{"compound": "tetragonal Ga₂AsBi", "space_group": "I-42d, no. 122", "system": "pressure: 4.5 GPa", "method": "AM05", "volume [Å³ per atom]": 26}
{"compound": "tetragonal V₂Mn₄GeSi", "space_group": "P4/mmm, no. 123", "system": "P4/mmm site ordering, fraction of unlike pairs = 33%", "method": "DFT-r2SCAN", "volume [Å³ per atom]": 11}
{"compound": "SrCoGaO6", "space_group": "P-31c", "method": "DFT-r2SCAN", "volume [Å³ per atom]": 13}
{"compound": "monoclinic LiLa₂RuO₆", "space_group": "C2/m, no. 12", "system": "(001)-plane biaxial strain: -3.6%", "method": "DFT-HSE06", "volume [Å³ per atom]": 12, "expt.": "unstrained LiLa2RuO6 (P21/c): volume = 12.20 Å³/atom (diffraction)"}
{"compound": "tetragonal W₂Fe₆SiGe₃", "space_group": "I4mm, no. 107", "system": "(001)-plane biaxial strain: -2.4%", "method": "DFT-r2SCAN", "volume [Å³ per atom]": 11}
{"compound": "tetragonal Hf₄TiBN₄", "space_group": "I4/m, no. 87", "method": "revTPSS", "volume [Å³ per atom]": 12}
{"compound": "monoclinic RbKMoCl₄Br₂", "space_group": "C2, no. 5", "system": "-2.4% [001] uniaxial strain", "method": "MACE-MPA-0 (machine-learned potential)", "volume [Å³ per atom]": 32}
{"compound": "BaPt2P", "space_group": "I41/amd", "system": "+1.5% biaxial strain in the (110) plane", "method": "DFT-HSE06", "volume [Å³ per atom]": 26}
{"compound": "rhombohedral barium chromate(V)", "space_group": "R-3m, no. 166", "system": "(10-10)-plane biaxial strain: +2.25%", "method": "DFT (LDA)", "volume [Å³ per atom]": 15, "expt.": "unstrained Ba3Cr2O8 (R-3m): volume = 15.68 Å³/atom (296 K, diffraction)"}
{"compound": "Ni3Ag6InSb", "space_group": "Cm", "system": "+1% uniaxial strain along [010]", "method": "DFT-r2SCAN", "volume [Å³ per atom]": 16}
{"compound": "hexagonal Ti₂Sn", "space_group": "P6₃/mmc, no. 194", "system": "-3% [11-20] uniaxial strain", "method": "PET-MAD-S 1.6 (machine-learned potential)", "volume [Å³ per atom]": 18, "expt.": "unstrained Ti2Sn (P63/mmc): volume = 17.81 Å³/atom (diffraction)"}
{"compound": "orthorhombic Al₈P₅As₃", "space_group": "Amm2, no. 38", "system": "Amm2 site ordering, fraction of unlike pairs = 38%", "method": "MACE-MPA-0 (machine-learned potential)", "volume [Å³ per atom]": 22}
{"compound": "monoclinic Pd₂GeSe₆", "space_group": "C2/m, no. 12", "method": "r²SCAN+D3(BJ)", "volume [Å³ per atom]": 21}
{"compound": "orthorhombic Hf₂ZrTi₃Sn₃", "space_group": "Amm2, no. 38", "method": "PET-MAD-S 1.6 (machine-learned potential)", "volume [Å³ per atom]": 21}
{"compound": "trigonal SrCu₂GeS₄", "space_group": "P3₂21, no. 154", "system": "+3% [11-20] uniaxial strain", "method": "DFT-HSE06", "volume [Å³ per atom]": 21, "expt.": "unstrained SrCu2GeS4 (P32): volume = 20.81 Å³/atom (diffraction)"}
{"compound": "rhombohedral cesium hexafluoroosmate(V)", "space_group": "R-3m, no. 166", "system": "+1% [1-100] uniaxial strain", "method": "AM05", "volume [Å³ per atom]": 19}
{"compound": "cubic lithium peroxide", "space_group": "F-43m, no. 216", "method": "MACE-MPA-0 (machine-learned potential)", "volume [Å³ per atom]": 11, "expt.": "LiO (P63/mmc): volume = 8.37 Å³/atom (diffraction)"}
{"compound": "trigonal LiGeBiSe₃", "space_group": "P3m1, no. 156", "system": "P3m1 site ordering, fraction of unlike pairs = 33%", "method": "DFT-HSE06", "volume [Å³ per atom]": 24}
{"compound": "orthorhombic NiAgCu₁₂Ge₂", "space_group": "Imm2, no. 44", "system": "(001)-plane biaxial strain: -1.2%", "method": "DFT-PBEsol", "volume [Å³ per atom]": 12}
{"compound": "rhombohedral graphite (carbon)", "system": "pressure: 8 GPa", "method": "r²SCAN+rVV10", "volume [Å³ per atom]": 8, "expt.": "C (R-3m) at ambient pressure: volume = 8.74 Å³/atom (diffraction)"}
{"compound": "rhombohedral MgCd₄S₄Te", "space_group": "R3m, no. 160", "method": "HISS", "volume [Å³ per atom]": 26}
{"compound": "tetragonal SrNiMnGe₂", "space_group": "I-4m2, no. 119", "system": "(110)-plane biaxial strain: -1%", "method": "MACE-MPA-0 (machine-learned potential)", "volume [Å³ per atom]": 18}
{"compound": "monoclinic TiZr₅N₅", "space_group": "C2/m, no. 12", "method": "DFT-PBEsol", "volume [Å³ per atom]": 12}
{"compound": "Sr4As2ClBr", "space_group": "P-1", "method": "DFT-HSE06", "volume [Å³ per atom]": 32}